Computed values

According to GGA-PBEsol, MgZn₄S₄Se (R3m) has a static dielectric constant κ of 8.8.
According to r²SCAN, Mg₂RuIn (P6₃/mmc) has a crystallographic density Dx of 5.687 g/cm3, a mean nearest-neighbor separation of 2.698 angstrom, a unit cell dimension a of 4.621 angstrom, a c of 8.353 angstrom and an average In-site bond length (3 nearest neighbors) of 2.668 angstrom.
According to rVV10, Nb₂O₂IBr₃ (P1) (+3% uniaxial strain along [010]) (remark: without LO-TO splitting) has a highest phonon wavenumber at q = 0 (without LO–TO splitting) of 409 cm-1.
According to HSE12, W2AgRh (Pmm2) (on the lattice of W2IrRh) has a N(E) within ~0.2 eV of EF of 0.417 states/eV per atom and a Fermi velocity averaged over the Fermi surface of 5.874 10⁵ m/s.
According to SevenNet-l3i5 (machine-learned potential), MgCd2Zn2O5 (R3m) has a mean atomic volume of 14.1 A^3/atom.
At the rVV10 level, Sn₂SSeTe₂ (P3m1) shows a lowest ω_opt(Γ) (< 0 if imaginary) of 25.20 cm-1.
At the HSE06 level, Sr2BiSbO6 (R-3) (at 4 GPa) shows a theoretical energy gap of 3.44 eV.
According to PET-OMat-S (machine-learned potential), Ba2Mg2P2O (P63/mmc) has a bulk elastic modulus of 53 GPa.
At the SevenNet-0 (machine-learned potential) level, GaSiO3 (P-31m) (remark: without LO-TO splitting) shows a highest phonon wavenumber at q = 0 (without LO–TO splitting) of 789 cm-1.
According to GW (G0W0@PBEsol), Mg5SSeTe3 (R3m) (+0.8% uniaxial strain along [0001]) has a theoretical minimum direct energy gap of 2.760 eV.
According to HSE06, LaAg₂Al₂ (I4/mmm) (-1.5% biaxial strain in the (110) plane) has a N(E) within ~0.2 eV of EF of 0.431 states/eV per atom, a strain energy per atom of 3.843 meV per atom and an average in-plane stress (tensile positive) of -1.907 GPa.
At the r²SCAN level, Hf₂N₂S (Immm) (on the lattice of Hf2N2Se) shows a mean nearest-neighbor separation of 2.253 angstrom and an average S-site bond length (4 nearest neighbors) of 2.732 angstrom.
At the SevenNet-0+D3(BJ) (machine-learned potential) level, Ag₂Zn₂In₂Se₅S (P1) shows a mean atomic volume of 25.4 A^3/atom.
At the r²SCAN level, RbGaBiH (P3m1) shows a unit cell dimension a of 4.513 angstrom, a c of 6.310 angstrom, a crystallographic density Dx of 5.449 g/cm3 and a mean nearest-neighbor separation of 2.199 angstrom.
At the GGA-PBEsol level, Nb₃Ta₂Mo₄ (P3̄m1) shows a lowest ω_opt(Γ) (< 0 if imaginary) of 107.9 cm-1, a phonon-limited basal-plane resistivity at 300 K of 7.187 μΩ·cm, a phonon contribution to the c-axis resistivity at 300 K of 8.046 μΩ·cm, a dimensionless electron–phonon coupling λel-ph of 0.341 and a mean free path of electrons at 300 K of 11.68 nm.
At the TASK level, Cd₅SSe₂Te₂ (R3m) shows a theoretical energy gap of 0.00 eV.
According to PET-OMAD-S (machine-learned potential), MgPb3Sn2Te6 (C2/m) has a bulk elastic modulus of 44 GPa.
According to GGA-PBEsol, Al₂BP₃ (Imm2) (+1.5% biaxial strain in the (001) plane) has a first-shell Al bond distance (max.) of 2.379 angstrom and a perpendicular strain ε⊥ along the (001) normal of -1.225 %.
According to HSE06, ZrTiC₂ (P3̄m1) has a lowest ω_opt(Γ) (< 0 if imaginary) of -316.1 cm-1.
According to r²SCAN, CaGe₄O₉ (C2) (+0.5% biaxial strain in the (010) plane) (remark: without LO-TO splitting) has a highest phonon wavenumber at q = 0 (without LO–TO splitting) of 901 cm-1.
According to r²SCAN, BaMg2Ag2 (I4/mmm) has a mean atomic volume of 26.6 A^3/atom.
According to r²SCAN, V4Co4SiGe3 (P-43m) (at 4 GPa) (remark: without LO-TO splitting) has a highest phonon wavenumber at q = 0 (without LO–TO splitting) of 398 cm-1.
At the HSE06 level, BaHfSe3 (R-3c) shows a theoretical energy gap of 1.48 eV.
According to LDA, K₂S (Fm3̄m) has a mean atomic volume of 31.1 A^3/atom. In experiments on it, the volume is 33.65 Å³/atom (diffraction).